Simulation summary

Calculations on Ge_B (site 1 of 2) in huntite-type LaSc3B4O12 (doped with 25% germanium) with PBEsol yield a unit-cell parameter a of 10.03 Å, a c-axis length of 7.934 Å, a ⟨d_NN⟩ (dopant site, 3-fold coordination) of 1.765 Å and a relative change in volume per atom of 4.395 %.
With GFN1-xTB (tight binding), we obtain for Si4Ge3C (space group P3m1) a density of states N(E) averaged over approximately E_F ± 0.4 eV of 0.069 states/eV per atom and an enthalpy of mixing ΔH_mix from the P63mc end members SiC and SiGe of 174.0 meV per atom.
Calculations on Nb(110) surface (space group Im-3m) (18.7 Å thick film) with PBE yield an average nearest-neighbor distance of 2.817 Å, a height difference between the highest and lowest nuclei in the film of 16.15 Å and a minimum interatomic distance of 2.776 Å.
Experiment gives InN (P63mc) an electron affinity of 5.8 eV. With PBE, we obtain for the (11-20) surface of wurtzite InN (space group P63mc) (3.5 Å film) a conduction band minimum below the vacuum level of 4.34 eV.
Calculations on the lithium gold aluminum arsenide Li2AuAlAs2 (space group R3m) with revPBE+D3(BJ) yield a density of states N(E) averaged over approximately E_F ± 0.4 eV of 0.124 states/eV per atom.
Calculations on a thin (001)-oriented layer of Cu (≈11 Å thick, Cu → Al substitution at the outermost Cu sites) with PBE yield an average nearest-neighbor distance of 2.568 Å, a vertical height h between the lowest and highest atoms of 9.383 Å and a nearest-neighbor distance between a substituted site and the rest of the film of 2.659 Å.
With r²SCAN, we obtain for a neutral O vacancy (next to 2 Zr) in Pb2ZrTiO6 (space group Pm) (30-atom cell) a mean outward NN displacement Δr around the defect of 0.025 Å and a maximum host-atom displacement of 0.144 Å.
With RPBE, we obtain for Pb3S2Se(10-10) surface (space group P-3m1) (7.3 Å thick film) a conduction band minimum below the vacuum level of 3.98 eV.
With SevenNet-l3i5 (machine-learned potential), we obtain for W2MoSi6 (space group C222) a ΔE_f of -0.36 eV per atom.
With PBEsol, we obtain for the (100) surface of Ag2Se (space group P212121) (9.0 Å film) a specific surface energy of 0.30 J/m2.
With PET-OMat-S (machine-learned potential), we obtain for MgSnCTe (space group R3m) a mean atomic volume of 23.5 Å³/atom.
Calculations on neutral Va_Sb (next to 6 Te) in GeSb2S2Te2 (space group R3m) (periodic cell with 28 atoms) with r²SCAN (remark: doubtful) yield a M_tot per cell of 0.260 Bohr magnetons and a largest atomic spin magnetic moment of 0.038 Bohr magnetons.
With PBEsol, we obtain for Sr2PbO4-type Cd2SnO4(010) surface (5.0 Å thick film) an ionization potential of 5.71 eV.
Calculations on a (100) slab of iron niobium oxide FeNbO4 (space group Cmmm) (6.5 Å thick film) with MACE-MPA-0 (machine-learned potential) (remark: not the ground state) yield a specific surface energy of 1.01 J/m2.
Experiment gives HfSiO4 (I41/amd) a volume of 10.73 Å³/atom (diffraction). Calculations on zircon-type HfSiO4 with PBE yield a mean atomic volume of 11.0 Å³/atom.
With PBEsol, we obtain for an atomically thin sheet of Na2ReI3Br3 a magnetization M of 0.33 Bohr magnetons per atom.